Lattice constant a: calculated and measured

ThFe2Si2 (I4/mmm): measured: 4.038 Å (diffraction) | calculated: DFT (r2SCAN) 4.033 Å; DFT-PBEsol 4.001 Å
SrMn2As2 (P-3m1): measured: 4.306 Å (X-ray diffraction); 4.296 Å (trigonal CaAl2Si2-type, 300 K, hexagonal setting, powder XRD Rietveld); 4.29 Å (trigonal, corrugated honeycomb Mn layers, single crystal, 5 K, single-crystal neutron diffraction) | calculated: DFT (LDA) 3.997 Å; DFT-PBEsol 4.114 Å; DFT (r2SCAN) 4.293 Å
Sr3AlO4F (I4/mcm): measured: 6.782 Å | calculated: DFT (r2SCAN) 6.765 Å
A15 Mo3Ge (Pm-3n): measured: 4.933 Å (A15); 4.93 Å (cubic) | calculated: DFT-PBE 4.957 Å; DFT (r2SCAN) 4.939 Å; DFT (LDA) 4.884 Å
BaPb2C2O6F2 (R-3m): measured: 5.186 Å (293 K, diffraction) | calculated: rev-vdW-DF2 5.199 Å; r²SCAN+rVV10 5.149 Å; r²SCAN+D3(BJ) 5.158 Å
ilmenite-type SnTiO3: measured: 5.075 Å (powder X-ray diffraction) | calculated: DFT-PBEsol 5.076 Å; r²SCAN+rVV10 5.061 Å; DFT (r2SCAN) 5.075 Å
L12 NbZn3 (Pm-3m): measured: 3.932 Å (Cu3Au type); 3.934 Å (cubic, ordered Cu3Au-type arrangement, X-ray powder diffraction) | calculated: DFT-PBE 3.932 Å; DFT (r2SCAN) 3.901 Å; DFT-PBEsol 3.878 Å
Mn2O3 (R-3c): measured: 5.04 Å (corundum) | calculated: DFT-PBEsol 4.783 Å
Fe3B7O13Cl (R3c): measured: 8.623 Å (diffraction); 8.612 Å (congolite) | calculated: DFT (r2SCAN) 8.624 Å
CsMnF4 (P4/n): measured: 7.944 Å (tetragonal, 298 K, X-ray diffraction) | calculated: DFT (r2SCAN) 7.957 Å; hybrid DFT (HSE06) 8.042 Å; PBE+U 8.113 Å
pyrite-type PdAs2: measured: 5.98 Å (pyrite); 5.984 Å (pyrite, 298 K) | calculated: DFT-PBEsol 5.986 Å; DFT-PBE 6.075 Å; DFT (LDA) 5.95 Å
Ba4Al5 (P63/mmc): measured: 6.092 Å (single crystal, X-ray diffraction) | calculated: DFT (r2SCAN) 6.086 Å